First-principles data

r²SCAN gives VFe$_{2}$Ni (space group F$\bar{4}$3m) a theoretical bandgap energy of 0.00 eV.
r²SCAN gives BaSrTa$_{2}$O$_{6}$ (space group P4/mmm) a V/N of 13.4 Å^3/atom.
GGA-PBE gives LiCo$_{2}$Ge (space group Fm$\bar{3}$m) a theoretical bandgap energy of 0.00 eV.
r²SCAN+rVV10 predicts that dicesium telluride (space group Pnma) has a formation energy from the elements of -1.26 eV/atom. In experiments on it, the formation enthalpy is -363 kJ/mol (at 298.15 K, by solution calorimetry).
r²SCAN+U predicts that TiV2O7 (space group P21/m) has a magnetic moment per atom of 0.00 Bohr magnetons per atom.
r²SCAN gives LiMnNi$_{2}$ (space group Fm$\bar{3}$m) a maximum local moment m$_{max}$ of 3.46 Bohr magnetons, a magnetization of 1.16 T, a magnitude of the spin polarisation of the Fermi-level density of states of 19 % and a ferromagnetic stabilization energy relative to the lowest competing magnetic order of 78 meV per magnetic atom.
r²SCAN+D4 predicts that Hg7Al2Cl8 (space group P-1) has a mass per unit volume of 6.16 g cm⁻³.
r²SCAN+rVV10 gives LiTlHgSe$_{2}$ (space group I$\bar{4}$m2) a mass per unit volume of 7.61 g cm⁻³, an energy relative to competing phases of 32 meV per atom and a crystal binding energy relative to isolated atoms of 2.66 eV/atom.